| Formula | Space group | System | experiment | Functional | Remark | Result |
|---|---|---|---|---|---|---|
| Ag1 Al1 Pt1 Ru1 | F-43m, cubic | - | - | HSE06 | - | D(E) averaged from about 0.2 eV below to about 0.2 eV above EF 0.625 states/eV per atom; average band velocity magnitude at EF 5.669 10⁵ m/s; VRH shear modulus G 62.42 GPa; Young's modulus (Voigt–Reuss–Hill average) 169.5 GPa; C11 250.0 GPa; C12 172.7 GPa |
| Br3 Ca3 P1 | Pm-3m, cubic | uniaxial strain ε = -1.5% along [001] | - | r2SCAN | - | density ρ 3.254 g/cm³; mean NN distance 2.896 Å; minimum first-shell coordination distance d_min of Ca 2.889 Å; maximum first-shell bond length around calcium 2.938 Å; average transverse strain 0.189 % |
| Ca3 Ga1 O1 | Pm-3m, cubic | (001) in-plane biaxial strain of -1.6% | - | r2SCAN | doubtful: the k-mesh, or the interpolation on it, may be too coarse | E_strained − E_unstrained 4.000 meV/atom; average in-plane stress (tensile positive) -1.660 GPa |
| Ni1 P3 Si2 | Imm2, orthorhombic | - | - | LDA | - | D(E) averaged from about 0.2 eV below to about 0.2 eV above EF 0.228 states/eV per atom |
| Ca1 Cd1 H1 P1 | P6_3mc, hexagonal | - | - | r2SCAN | without LO-TO splitting | top zone-centre optical mode 1356 cm^-1 |
| Ge1 Pt1 Sr1 Zn2 | I4mm, tetragonal | - | - | HSE06 | - | computed band gap Eg 0.00 eV |
| TiZn3 | P4/mmm | - | TiZn3 (Pm-3m): volume = 15.20 Å³/atom (diffraction) | SevenNet-0 (machine-learned potential) | - | V/N 15.1 Å³/atom |
| Cd1 Cu2 S2 Se1 Sn1 Te1 | P1, triclinic | - | - | PBEsol+D3(BJ) | doubtful: it includes the strain energy of another functional's geometry | excess enthalpy over a mechanical mixture of C2 Cu2CdSnS2Se2 and C2 Cu2CdSnS2Te2 5.336 meV/atom |